We ran optB88-vdW on NaNCO (R3m) and found that its calculated smallest direct gap is 4.616 eV.
We ran DFT (PBE) on potassium tantalum oxide (KTaO3) (No. 221) and found that its calculated smallest direct gap is 2.741 eV. Experiment gives it a smallest direct gap of 4.15 eV (295 K, spectroscopic ellipsometry).
We ran WC on wurtzite aluminum nitride (No. 186) (+1% (0001) biaxial strain) and found that its calculated smallest direct gap is 3.912 eV. Experiment gives unstrained AlN (wurtzite, P63mc) a band gap of 6.2 eV (298 K).
When B1 strontia (-1% (001) biaxial strain) is calculated with GW (G0W0 from PBE), the calculated smallest direct gap is 4.971 eV. Experiment gives unstrained SrO (NaCl type, Fm-3m) a smallest direct gap of 5.79 eV (single crystal, 2 K, direct gap at X point).
When HfNiSi (No. 216) is calculated with PBE+SOC, the calculated smallest direct gap is 0.977 eV.
We ran DFT-LDA on Ga3P2Sb (No. 119) (at the lattice parameters of Ga3P2As) and found that its calculated smallest direct gap is 0.458 eV. Experiment gives Ga3P2Sb (alloy, F-43m) a band gap of 1.65 eV (film).
We ran r2SCAN+D3(BJ) on CuAu-type InGaP2 and found that its calculated smallest direct gap is 1.442 eV. In the lab, Ga0.5In0.5P (alloy, F-43m) shows a band gap of 1.9 eV (298 K, direct, random alloy (disordered Ga/In)).
We ran PBE0@PBE on Ca3NSb (No. 221) (-1% (111) biaxial strain) and found that its calculated smallest direct gap is 1.934 eV.